| compound | symmetry | system | theory | mean atomic volume [Å³ per atom] | observed |
|---|---|---|---|---|---|
| BaP₃ | C2/m, #12 | - | r2SCAN | 25.0 | - |
| Cd₃Sb₁₆Sn₈VZn₄ | P1, #1 | - | r2SCAN+rVV10 | 32.5 | - |
| Ti7MoCo16Ge8 | Fm-3m | - | r2SCAN | 12.3 | - |
| MnIn8V7O32 | Fmm2 | - | r2SCAN | 13.5 | - |
| BiInO₄ | Cmmm, #65 | - | r2SCAN+rVV10 | 13.2 | - |
| CaLa4Si3O13 | P63 | - | r2SCAN | 13.7 | - |
| Bi₂Li₂Sr | P4/nmm, #129 | - | r2SCAN+rVV10 | 26.6 | - |
| Ag₄Al₂Zn₃ | P-1, #2 | - | r2SCAN | 15.7 | - |
| Cu₂₈La₃O₄₈Zr | Fmm2, #42 | - | r2SCAN+U | 9.6 | - |
| HfTe₃₁Zr₃₂ | Cm, #8 | - | r2SCAN | 24.8 | - |
| In₄MgRh | I4/mcm, #140 | - | r2SCAN | 21.6 | - |
| AgCaGa | P-6m2, #187 | - | r2SCAN | 22.2 | - |
| O₆₄SbSc₃₁Sr₁₆ | Cm, #8 | - | r2SCAN | 12.7 | - |
| tetragonal zinc orthotitanate | - | - | r2SCAN | 10.8 | volume 10.81 Å³/atom (diffraction) |
| LaMg₈O₃₂P₈Sr₃ | P3, #143 | - | PBE0 | 13.9 | - |
| B₃MnTa | Cmcm, #63 | spin polarisation off | r2SCAN | 8.7 | - |
| UCl4F | I4/m | - | r2SCAN+rVV10 | 27.4 | - |
| perovskite CrO₃Tl | - | - | r2SCAN+U | 11.1 | - |
| titanium monochloride | Fm-3m, #225 | - | r2SCAN | 18.2 | - |
| Y2RhZn | P21/m | - | r2SCAN | 22.3 | - |
| zirconium phosphite | P-3m1, #164 | - | r2SCAN+D4 | 12.6 | volume 12.89 Å³/atom (diffraction) |
| As₁₆In₈Mg₄RuSn₃ | I-4m2, #119 | - | r2SCAN+rVV10 | 27.2 | - |
| HgTi₆Tl | Pm-3, #200 | - | r2SCAN | 17.7 | - |
| Mo₈NdO₃₀Y₃ | P1, #1 | - | HSE06 | 16.5 | - |